Computed values

PET-OMat-S (machine-learned potential) predicts that GaAlAs2 [Pmn21] has a directionally averaged lattice thermal conductivity κL at 300 K of 29.45 W/(m·K) and a directionally averaged lattice thermal conductivity at 300 K without isotope scattering of 29.82 W/(m·K). As measured, Al0.5Ga0.5As (alloy, F-43m) has a thermal conductivity of 11 W/(m K) (alloy).
PET-OMAD-S (machine-learned potential) predicts that MgZn2O3 [P3m1] has a directionally averaged lattice thermal conductivity κL at 300 K of 32.89 W/(m·K), a lattice thermal conductivity perpendicular to the c axis at 300 K of 35.57 W/(m·K), a κL,c(300 K) of 27.53 W/(m·K) and a directionally averaged lattice thermal conductivity at 300 K without isotope scattering of 35.31 W/(m·K).
r2SCAN predicts that B5P3AsSb [R3m, #160] (remark: doubtful) has a directionally averaged lattice thermal conductivity κL at 300 K of 153.7 W/(m·K), a κL,c(300 K) of 49.31 W/(m·K) and a directionally averaged lattice thermal conductivity at 300 K without isotope scattering of 170.8 W/(m·K).
PBEsol predicts that CuSiPS [R3m, #160] (remark: doubtful) has a directionally averaged lattice thermal conductivity κL at 300 K of 20.64 W/(m·K), a κL,c(300 K) of 15.18 W/(m·K) and a directionally averaged lattice thermal conductivity at 300 K without isotope scattering of 20.93 W/(m·K).
PET-OMAD-S (machine-learned potential) predicts that Y2TaVO8 [I-4m2, #119] has a directionally averaged lattice thermal conductivity κL at 300 K of 3.168 W/(m·K), a lattice thermal conductivity perpendicular to the c axis at 300 K of 2.768 W/(m·K), a κL,c(300 K) of 3.970 W/(m·K) and a directionally averaged lattice thermal conductivity at 300 K without isotope scattering of 3.171 W/(m·K).
PET-OMat-S (machine-learned potential) gives InGa7Sb8 [F-43m] a directionally averaged lattice thermal conductivity κL at 300 K of 14.11 W/(m·K) and a directionally averaged lattice thermal conductivity at 300 K without isotope scattering of 14.25 W/(m·K). As measured, Ga0.875In0.125Sb (alloy, F-43m) has a thermal conductivity of 0.08 W/(cm K), or 8 W/(m K) (polycrystal, 300 K).
PET-OMAD-S (machine-learned potential) gives In3Ga5As8 [R3m] a directionally averaged lattice thermal conductivity κL at 300 K of 11.95 W/(m·K), a lattice thermal conductivity perpendicular to the c axis at 300 K of 13.39 W/(m·K), a κL,c(300 K) of 9.065 W/(m·K) and a directionally averaged lattice thermal conductivity at 300 K without isotope scattering of 12.03 W/(m·K).
PET-OMat-S (machine-learned potential) gives Mg2ZnO3 [Immm] (at 2 GPa) a directionally averaged lattice thermal conductivity κL at 300 K of 14.41 W/(m·K) and a directionally averaged lattice thermal conductivity at 300 K without isotope scattering of 14.73 W/(m·K).
PET-OMat-S+D3(BJ) (machine-learned potential) predicts that SnSiO4 [Cmmm, #65] has a directionally averaged lattice thermal conductivity κL at 300 K of 28.27 W/(m·K) and a directionally averaged lattice thermal conductivity at 300 K without isotope scattering of 29.37 W/(m·K).
PET-OMat-S (machine-learned potential) predicts that BeZnSeTe [P3m1] (at 1 GPa) has a directionally averaged lattice thermal conductivity κL at 300 K of 18.47 W/(m·K), a lattice thermal conductivity perpendicular to the c axis at 300 K of 20.27 W/(m·K), a κL,c(300 K) of 14.87 W/(m·K) and a directionally averaged lattice thermal conductivity at 300 K without isotope scattering of 20.04 W/(m·K).
r2SCAN gives MgCdHg2S4 [I-42m, #121] (remark: doubtful) a directionally averaged lattice thermal conductivity κL at 300 K of 1.238 W/(m·K), a lattice thermal conductivity perpendicular to the c axis at 300 K of 1.403 W/(m·K), a κL,c(300 K) of 0.909 W/(m·K) and a directionally averaged lattice thermal conductivity at 300 K without isotope scattering of 1.249 W/(m·K).
PET-OMAD-S (machine-learned potential) predicts that GeSiC2 [P-4m2, #115] has a directionally averaged lattice thermal conductivity κL at 300 K of 210.8 W/(m·K), a lattice thermal conductivity perpendicular to the c axis at 300 K of 224.2 W/(m·K), a κL,c(300 K) of 184.1 W/(m·K) and a directionally averaged lattice thermal conductivity at 300 K without isotope scattering of 342.5 W/(m·K).
PET-OMAD-S (machine-learned potential) predicts that Mg3ZnO4 [C2/m] (-1.5% biaxial strain in the (100) plane) has a directionally averaged lattice thermal conductivity κL at 300 K of 14.34 W/(m·K) and a directionally averaged lattice thermal conductivity at 300 K without isotope scattering of 15.00 W/(m·K).
PET-OMat-S (machine-learned potential) predicts that Al3PAs2 [Imm2, #44] (-3% (001) biaxial strain) has a directionally averaged lattice thermal conductivity κL at 300 K of 45.30 W/(m·K) and a directionally averaged lattice thermal conductivity at 300 K without isotope scattering of 45.30 W/(m·K).
PET-MAD-S 1.6 (machine-learned potential) predicts that calcite CaCO3 [R-3c, #167] (+1.5% (10-10) biaxial strain) has a directionally averaged lattice thermal conductivity κL at 300 K of 3.484 W/(m·K), a lattice thermal conductivity perpendicular to the c axis at 300 K of 3.421 W/(m·K), a κL,c(300 K) of 3.610 W/(m·K) and a directionally averaged lattice thermal conductivity at 300 K without isotope scattering of 3.505 W/(m·K). Experiment gives unstrained CaCO3 (calcite, R-3c) a thermal conductivity of 4.64 W/(m K), a thermal conductivity of 4.6 W/(m K) (single crystal, in the basal plane, 273 K) and a thermal conductivity of 5.4 W/(m K) (single crystal, along c, 273 K).
r2SCAN gives SnGe2STe2 [P3m1, #156] (remark: doubtful) a directionally averaged lattice thermal conductivity κL at 300 K of 1.734 W/(m·K), a lattice thermal conductivity perpendicular to the c axis at 300 K of 2.210 W/(m·K), a κL,c(300 K) of 0.781 W/(m·K) and a directionally averaged lattice thermal conductivity at 300 K without isotope scattering of 1.756 W/(m·K).
r2SCAN predicts that Pb2Ge3 [C2/m, #12] (remark: doubtful; metallic, and in good metals electrons carry most of the heat; the lattice part leaves out scattering by electrons, so may be too high) has a directionally averaged lattice thermal conductivity κL at 300 K of 3.900 W/(m·K) and a directionally averaged lattice thermal conductivity at 300 K without isotope scattering of 3.952 W/(m·K).
PET-OMat-S (machine-learned potential) gives ZrSnO4 [Cmmm, #65] a directionally averaged lattice thermal conductivity κL at 300 K of 22.70 W/(m·K) and a directionally averaged lattice thermal conductivity at 300 K without isotope scattering of 23.27 W/(m·K).
PET-MAD-S 1.6 (machine-learned potential) predicts that β-Ga2O3 [C2/m] (+2% uniaxial strain along [010]) has a directionally averaged lattice thermal conductivity κL at 300 K of 14.22 W/(m·K) and a directionally averaged lattice thermal conductivity at 300 K without isotope scattering of 14.34 W/(m·K). Measurements on unstrained Ga2O3 (β, C2/m) find a thermal conductivity of 21 W/(m K).
r2SCAN predicts that HgZn4SSe4 [R3m, #160] (remark: doubtful) has a directionally averaged lattice thermal conductivity κL at 300 K of 1.874 W/(m·K), a lattice thermal conductivity perpendicular to the c axis at 300 K of 2.506 W/(m·K) and a directionally averaged lattice thermal conductivity at 300 K without isotope scattering of 1.931 W/(m·K).
r2SCAN predicts that NaSrBi [F-43m, #216] has a directionally averaged lattice thermal conductivity κL at 300 K of 2.534 W/(m·K) and a directionally averaged lattice thermal conductivity at 300 K without isotope scattering of 2.537 W/(m·K).
PET-OMat-S (machine-learned potential) gives AlBN2 [R3m, #160] (at p = 6 GPa) a directionally averaged lattice thermal conductivity κL at 300 K of 36.39 W/(m·K), a lattice thermal conductivity perpendicular to the c axis at 300 K of 31.32 W/(m·K), a κL,c(300 K) of 46.53 W/(m·K) and a directionally averaged lattice thermal conductivity at 300 K without isotope scattering of 36.84 W/(m·K).
PET-OMAD-S (machine-learned potential) gives wurtzite GaSb [P6_3mc, #186] a directionally averaged lattice thermal conductivity κL at 300 K of 22.89 W/(m·K), a lattice thermal conductivity perpendicular to the c axis at 300 K of 22.92 W/(m·K), a κL,c(300 K) of 22.82 W/(m·K) and a directionally averaged lattice thermal conductivity at 300 K without isotope scattering of 23.32 W/(m·K). As measured, GaSb (F-43m) has a thermal conductivity of 32 W/(m K). As measured, GaSb (cubic, F-43m) has a thermal conductivity of 0.35 W/(cm K) (298 K). As measured, GaSb (zincblende, F-43m) has a thermal conductivity of 33 W/(m K) (298 K).
PBEsol gives Ca7MgSi4 [P-43m, #215] a directionally averaged lattice thermal conductivity κL at 300 K of 3.332 W/(m·K) and a directionally averaged lattice thermal conductivity at 300 K without isotope scattering of 3.368 W/(m·K).
PET-OMAD-S (machine-learned potential) gives BaSrO2 [Pbcm, #57] (periodic 2/2 multilayer) a directionally averaged lattice thermal conductivity κL at 300 K of 2.973 W/(m·K) and a directionally averaged lattice thermal conductivity at 300 K without isotope scattering of 2.978 W/(m·K).
r2SCAN predicts that MgZnO2 [I4_1/amd, #141] (at p = 7.5 GPa) has a directionally averaged lattice thermal conductivity κL at 300 K of 23.69 W/(m·K), a lattice thermal conductivity perpendicular to the c axis at 300 K of 24.54 W/(m·K), a κL,c(300 K) of 21.98 W/(m·K) and a directionally averaged lattice thermal conductivity at 300 K without isotope scattering of 24.15 W/(m·K).
PET-OMat-S (machine-learned potential) predicts that B7AlN8 [P3m1] has a directionally averaged lattice thermal conductivity κL at 300 K of 221.7 W/(m·K), a lattice thermal conductivity perpendicular to the c axis at 300 K of 289.2 W/(m·K), a κL,c(300 K) of 86.81 W/(m·K) and a directionally averaged lattice thermal conductivity at 300 K without isotope scattering of 288.5 W/(m·K).
PBEsol gives MgGa2SiSb4 [I-42m, #121] (remark: doubtful) a directionally averaged lattice thermal conductivity κL at 300 K of 10.51 W/(m·K), a lattice thermal conductivity perpendicular to the c axis at 300 K of 10.67 W/(m·K) and a directionally averaged lattice thermal conductivity at 300 K without isotope scattering of 10.63 W/(m·K).
PET-OMat-S (machine-learned potential) gives m-HfO2 (+2% (010) biaxial strain) a directionally averaged lattice thermal conductivity κL at 300 K of 6.716 W/(m·K) and a directionally averaged lattice thermal conductivity at 300 K without isotope scattering of 6.731 W/(m·K). Experimentally, unstrained HfO2 (monoclinic, P21/c) has a thermal conductivity of 1.14 W/(m K).
PET-OMAD-S (machine-learned potential) predicts that famatinite-type Cu3SbSe4 has a directionally averaged lattice thermal conductivity κL at 300 K of 3.708 W/(m·K), a lattice thermal conductivity perpendicular to the c axis at 300 K of 3.881 W/(m·K), a κL,c(300 K) of 3.362 W/(m·K) and a directionally averaged lattice thermal conductivity at 300 K without isotope scattering of 3.737 W/(m·K). In the lab, it shows a thermal conductivity of 2.91 W/(m K) (polycrystal, 300 K) and a thermal conductivity of 3.11 W/(m K) (polycrystal, 300 K, laser flash).
PET-OMAD-S (machine-learned potential) gives Sc3Ga2N5 [R-3m, #166] a directionally averaged lattice thermal conductivity κL at 300 K of 8.937 W/(m·K), a lattice thermal conductivity perpendicular to the c axis at 300 K of 10.21 W/(m·K), a κL,c(300 K) of 6.392 W/(m·K) and a directionally averaged lattice thermal conductivity at 300 K without isotope scattering of 8.983 W/(m·K).
r2SCAN predicts that CaZn3O4 [R-3m, #166] has a directionally averaged lattice thermal conductivity κL at 300 K of 3.867 W/(m·K), a lattice thermal conductivity perpendicular to the c axis at 300 K of 4.155 W/(m·K), a κL,c(300 K) of 3.291 W/(m·K) and a directionally averaged lattice thermal conductivity at 300 K without isotope scattering of 3.896 W/(m·K).